C18H12F4MnN2O6 (P-1): calculated and measured properties

Volume: calculated: r²SCAN+rVV10 9.65 Å³/atom | lab: 10.73 Å³/atom (291 K, diffraction)